crystal  symmetry  case  method  remark  result  experiment
Sn2Si2CGe3  Cmm2  -  SOGGA  -  average DOS within approximately ±0.2 eV of the Fermi level 0.232 states/eV per atom  -
C7H3F2N  P2_1/m  -  r2SCAN+D3(BJ)  -  b 7.483 Å; lattice parameter c 10.67 Å; D_calc 1.574 g cm⁻³; mean nearest-neighbour distance 1.197 Å; lattice parameter β (conventional cell) 93.01 degrees  -
MnSnPAs  I212121  -  HSE12s  not the ground state; doubtful: the result may owe much to the strain of another method's geometry  largest local magnetic moment (spin contribution) 4.184 Bohr magnetons  -
ordered Sn0.375Ge0.25Si0.375  P3m1  -  DFT-PBEsol  -  enthalpy of formation 0.16 eV per atom  -
KIBr2  P6_3/mmc  -  WC  -  cell volume per atom 48.6 Å3/atom  -
Sr3Zn2Sn2  Immm  +3% biaxial strain in the (001) plane, other dimensions held  BEEF-vdW  -  average DOS within approximately ±0.2 eV of the Fermi level 0.443 states/eV per atom; strain energy E_s 12.33 meV/atom; average of the two in-plane principal stresses (tension taken as positive) 2.008 GPa  -
beta-cristobalite SiO2  I-42d  +2.25% shear strain between [100] and [001]  non-SCC DFTB (tight binding)  -  strain energy E_s 0.568 meV/atom; shear stress component 0.584 GPa  -
ZrO2  C2/m  -  TPSS  -  calculated min. direct gap 4.765 eV  ZrO2 (monoclinic, P21/c): smallest direct gap 5.3 eV (electron energy loss spectroscopy)
W2Ru7Ir  P3m1  -  SevenNet-0 (machine-learned potential)  -  isotropic shear modulus μ (Hill approximation) 38.15 GPa; Young's modulus (Voigt–Reuss–Hill average) 109.7 GPa; c11 368.4 GPa; c12 297.5 GPa; c13 242.7 GPa; c33 346.4 GPa  -
Ag2IrI6  R-3  -  BEEF-vdW  -  cell volume per atom 36.4 Å3/atom  -
Cu2FeGeSe4  Pmn2_1  -  DFT-PBEsol  not the ground state  a-axis length 7.798 Å; b 6.715 Å; lattice parameter c 6.450 Å; D_calc 5.619 g cm⁻³; mean nearest-neighbour distance 2.377 Å  Cu2FeGeSe4 (tetragonal, I-42m): density 5.47 g/cm³ (calculated from X-ray cell)
Hf3RuCo2  P-3m1  -  DFT-r2SCAN  -  magnetization M 0.33 μ_B/atom  -
ordered PbS0.25Te0.75  R-3m  R3m order with 12% unlike pairs  DFT-PBEsol  -  ΔE vs. R-3m order 0.923 meV/atom  -
CoNi3Cu2  P3m1  -  DFT-PBEsol  -  cell volume per atom 10.7 Å3/atom  -
CH8N4O4Te  P-1  -  r2SCAN+D3(BJ)  -  m_e* 1.00 mₑ  -
Sn2TiS4Se2  C2/m  -  SG4  -  average DOS within approximately ±0.2 eV of the Fermi level 0.190 states/eV per atom  -
SrPdMnGe2  I-4m2  -  vdW-DF  -  average DOS within approximately ±0.2 eV of the Fermi level 0.475 states/eV per atom; near-E_F spin polarization 22.88 %; largest local magnetic moment (spin contribution) 3.171 Bohr magnetons  -
CuZrP2  P4/nmm  -  AM05  -  cell volume per atom 14.6 Å3/atom  -
Cl  C2/m  -  DD-RSH-CAM  -  calculated E_gap 4.85 eV  -
Ba2Sc2Sn2O  I4/mmm  -  MACE-MPA-0 (machine-learned potential)  -  c44 23.37 GPa; Poisson's ratio from the Hill-averaged bulk and shear moduli 0.248; speed of sound (longitudinal, polycrystalline) 3.709 km/s; aggregate shear-wave velocity V_S 2.146 km/s; Θ_D (elastic) 235.1 K  -
InSnAs  I4mm  -  DFT-r2SCAN  without LO-TO splitting  highest phonon wavenumber at q = 0 (without LO–TO splitting) 114 cm-1  -
ordered Cd0.25Hg0.75S  R3m  +2.4% uniaxial strain along [11-20]  DFT-PBEsol  -  cell volume per atom 25.5 Å3/atom  -
BaSrInVO6  F-43m  -  optB88-vdW  -  m_e* 2.06 mₑ  -
Ru2PtAl3  P4/mmm  at 10 GPa  DFT-r2SCAN  -  a-axis length 2.976 Å; lattice parameter c 8.794 Å; D_calc 10.19 g cm⁻³; mean nearest-neighbour distance 2.532 Å; smallest first-neighbour distance of ruthenium 2.499 Å; maximum first-shell bond length around ruthenium 2.565 Å  -